formula, space group, method, result, measured
LaNi3Sn2, P6/mmm, PBE+rVV10L, N(E) within ~0.2 eV of EF 1.030 states/eV per atom, -
Li2Pt4BiAsO8, "P4mm, no. 99", r²SCAN, effective mass of electrons 0.43 m_e, -
BiSbSe3, "R3m, no. 160", MACE-MPA-0+D3(BJ) (machine-learned potential), elastic modulus C44 18.87 GPa, -
wurtzite CdTe, -, BLYP, calculated minimum direct band gap 0.336 eV, "CdTe (wurtzite, P63mc): band gap 1.53 eV (nanostructure, micro-photoluminescence)"